| Crystal | Symmetry | Case | lab value | Functional | Result |
|---|---|---|---|---|---|
| LiMnO2 (lithium manganese(III) oxide) | I41/a, No. 88 | - | LiMnO2 (Pmmn): ordered moment 3.69 μB (for Mn, 11 K, neutron powder diffraction) | r²SCAN+U | highest magnetic moment on any atom 3.31 μ_B; J_s 0.00 T; FM stabilisation energy against the most favourable competing order -24 meV per magnetic atom |
| Gd3Ag2In | P-3m1 | - | - | DFT-r2SCAN | highest magnetic moment on any atom 7.37 μ_B; J_s 1.75 T; abs((N_↑ − N_↓)/(N_↑ + N_↓)) at E_F 57 %; FM stabilisation energy against the most favourable competing order 5 meV per magnetic atom |
| KAlH4 (potassium alanate) | I41/amd, No. 141 | - | - | DFT-HSE06 | magnetic moment per atom 0.00 μB/atom |
| KSiBO4 | P63 | - | - | DFT-r2SCAN | ρ 2.89 g/cc; signed distance to the hull of all other phases (positive above) 26 meV per atom; energy of cohesion 6.01 eV atom⁻¹ |
| Cd2CoO5V | Cc, No. 9 | - | - | DFT-r2SCAN | magnetic moment per atom 0.00 μB/atom |
| BeSiN2 (beryllium silicon nitride) | P41212, No. 92 | - | - | DFT-r2SCAN | magnetic moment per atom 0.00 μB/atom |
| Cl4Fe2O | Amm2, No. 38 | - | - | r²SCAN+U | E_f -1.09 eV atom⁻¹ |
| CaMn2O4 | I41/a | bands: r2scan | - | constrained RPA (on r²SCAN's bands without spin) | cRPA Hubbard U for the frontier d bands 3.8 eV; cRPA Hund's coupling J for the frontier d bands 0.45 eV; U/W for the frontier d manifold in the constrained random-phase approximation 1.46; energy needed to transfer an electron from one ion to another, normalized by its orbitals' broadening from hopping 2.44 |
| AuMn2 | P6222, No. 180 | - | AuMn2 (I4/mmm): ordered moment 4.56 μB (single crystal, for Mn, 295 K, single-crystal neutron diffraction) | DFT-r2SCAN | highest magnetic moment on any atom 4.04 μ_B; J_s 0.00 T; abs((N_↑ − N_↓)/(N_↑ + N_↓)) at E_F 0.0 %; FM stabilisation energy against the most favourable competing order -253 meV per magnetic atom |
| Ti2Sn | P63/mmc | - | - | DFT-PBE | bulk elastic modulus 114 GPa |
| CrVO4 (chromium vanadate) | I41md, No. 109 | - | CrVO4 (Cmcm): volume 11.38 Å³/atom (diffraction) | r²SCAN+U | average volume per atom 9.8 Å³/atom |
| MgHfO3 (magnesium hafnate) | C2/m, No. 12 | - | - | PBE0 | magnetic moment per atom 0.00 μB/atom |